Computed values

MoSe2, sheet, +1% uniaxial strain along a shortest lattice vector, other dimensions held | GFN1-xTB (tight binding) | energy relative to the unstrained cell: 0.780 meV/atom | uniaxial stress, positive in tension: 0.751 N/m
HfPN3 [Amm2] | AM05 | shear modulus (Hill average): 67.69 GPa | Young's modulus (Hill average): 180.4 GPa | Poisson's ratio (Hill average): 0.332 | longitudinal speed of sound in a polycrystal: 6.766 km/s | transverse speed of sound in a polycrystal: 3.390 km/s
Ba<sub>3</sub>ZrSn<sub>2</sub>O<sub>9</sub> [P4/mmm] | rigid-ion Morse (force field) | volume: 14.3 Å³/atom
La2SO6 [C2/c], +0.8% biaxial strain in the (010) plane | DFT (PBE) | hole mass (harmonic mean over directions): 3.024 m_e | energy relative to the unstrained cell: 0.657 meV/atom | mean in-plane stress, positive in tension: 1.170 GPa
LuNbS6, freestanding sheet, +1.5% uniaxial strain in its plane, at right angles to a shortest lattice vector | DFT (PBE) | work function: 5.76 eV
δ-TaN [Fm-3m] | MS2 (remark: doubtful) | density of states within about 0.2 eV of the Fermi level: 0.377 states/eV per atom
SrMgSe<sub>2</sub> [P4/mmm] | r2SCAN meta-GGA | energy of formation: -1.74 eV/atom
In3Ga2P4As [R3m] | PBE+D3(BJ) (remark: doubtful: it includes the strain energy of another functional's geometry) | energy of formation: -0.22 eV/atom
cubic SrTiO<sub>3</sub> | r2SCAN meta-GGA (remark: doubtful) | hole mass (harmonic mean over directions): 1.172 m_e
CaIn [I4/mmm] | DFT (PBEsol) | lattice constant a: 7.251 Å | lattice constant c: 8.309 Å | density: 4.710 g/cm³ | mean distance to the nearest neighbour: 3.246 Å
Mn<sub>3</sub>Sn [P6<sub>3</sub>/mmc] | r2SCAN meta-GGA | density of states within about 0.2 eV of the Fermi level: 0.750 states/eV per atom | spin polarisation near the Fermi level: -37.86 % | largest spin moment on one atom: 3.104 μB; vs measured: ordered moment 2.54 μB (single crystal, for Mn, single-crystal neutron diffraction at 300 K)
ordered Mg<sub>0.5</sub>Zn<sub>0.5</sub>PC [Pmm2] | r2SCAN meta-GGA | volume: 16.5 Å³/atom
ordered Ta<sub>0.5</sub>Nb<sub>0.5</sub>P [Pc], +1.5% biaxial strain in the (001) plane | DFT (PBEsol) | longest distance from P to its first shell of neighbours: 2.548 Å | strain normal to the (001) plane: -1.407 %
Sc2InGaS6 [Cm], +2% biaxial strain in the (001) plane | DFT (PBEsol) | lattice constant a: 13.34 Å | lattice constant b: 3.820 Å | lattice constant c: 8.952 Å | density: 3.591 g/cm³ | mean distance to the nearest neighbour: 2.399 Å | shortest distance from In to its first shell of neighbours: 2.440 Å
ordered Sn<sub>0.5</sub>Si<sub>0.5</sub>O<sub>2</sub> [I4<sub>1</sub>md], on the lattice of SnGeO4 | DFT (PBE) | lowest optical phonon at the zone centre (negative if imaginary): -258.1 cm⁻¹
K<sub>3</sub>Sb<sub>2</sub>Cl<sub>9</sub> [P321] | PET-OMAD-S (machine-learned potential) | lowest optical phonon at the zone centre (negative if imaginary): -48.05 cm⁻¹
HfNbO6Pb2 [P4/mmm], P4/mmm order with 33% unlike pairs | r2SCAN meta-GGA | computed band gap: 0.00 eV
TiV<sub>2</sub>Ni<sub>3</sub> [P-3] | DFT (PBE) | largest spin moment on one atom: 0.000 μB
NaYF4 [R-3m], +1.5% uniaxial strain along [0001], other dimensions held | DFT (PBE) (remark: doubtful) | lowest optical phonon at the zone centre (negative if imaginary): 88.51 cm⁻¹
TiN, -1% biaxial strain in the (110) plane | MEAM (force field) | volume: 9.4 Å³/atom; vs measured: unstrained TiN (Fm-3m): volume 9.51 Å³/atom (diffraction)
CaAl<sub>2</sub>HfO<sub>6</sub> [Imm2], +2.4% uniaxial strain along [100], other dimensions held | DFT (PBEsol) | hole mass (harmonic mean over directions): 1.232 m_e | energy relative to the unstrained cell: 5.147 meV/atom | uniaxial stress, positive in tension: 7.275 GPa
moncheite (PtTe<sub>2</sub>) | DFT-LDA (remark: doubtful) | mean Fermi velocity: 5.631 10⁵ m/s
Ba<sub>2</sub>SrTi<sub>3</sub>O<sub>9</sub> [Cmmm], -1.2% uniaxial strain along [100] | r2SCAN meta-GGA | volume: 12.4 Å³/atom
MoNi<sub>2</sub>Sn [Fm-3m] | MACE-MPA-0 (machine-learned potential) | energy of formation: 0.12 eV/atom
NaLaHf<sub>2</sub>O<sub>6</sub> [Cmmm] | DFT (PBE) | computed smallest direct gap: 3.268 eV
YScGa4Al2N8 [I-4m2] | revPBE | computed smallest direct gap: 2.246 eV
MgCd<sub>2</sub>S<sub>3</sub> [P6<sub>3</sub>mc] | DFT (PBE) | shear modulus (Hill average): 17.73 GPa | Young's modulus (Hill average): 47.96 GPa | elastic constant C11: 79.47 GPa | elastic constant C12: 44.97 GPa | elastic constant C13: 38.20 GPa
rock-salt LaAs [Fm-3m], at 1 GPa | DFT (PBEsol) | lattice constant a: 6.086 Å | density: 6.301 g/cm³ | mean distance to the nearest neighbour: 3.043 Å | shortest distance from La to another atom: 3.043 Å; vs measured: LaAs (NaCl type (B1), Fm-3m) at ambient pressure: a = 6.13 Å
Zr<sub>2</sub>CN [R-3m] | DFT-LDA | density of states within about 0.2 eV of the Fermi level: 0.262 states/eV per atom | mean Fermi velocity: 8.002 10⁵ m/s
CuAu-ordered In<sub>0.5</sub>Ga<sub>0.5</sub>Sb [P-4m2] | DFT (PBE) | volume: 33.7 Å³/atom
CuGaS<sub>2</sub> [P3m1] | SevenNet-l3i5 (machine-learned potential) | volume: 19.3 Å³/atom; vs measured: CuGaS2 (I-42d): volume 18.72 Å³/atom (diffraction)
RuCo<sub>2</sub>Ni<sub>2</sub>Si<sub>10</sub> [R3m], +2.4% biaxial strain in the (0001) plane | PET-OMat-S (machine-learned potential) | energy relative to the unstrained cell: 9.348 meV/atom | mean in-plane stress, positive in tension: 4.870 GPa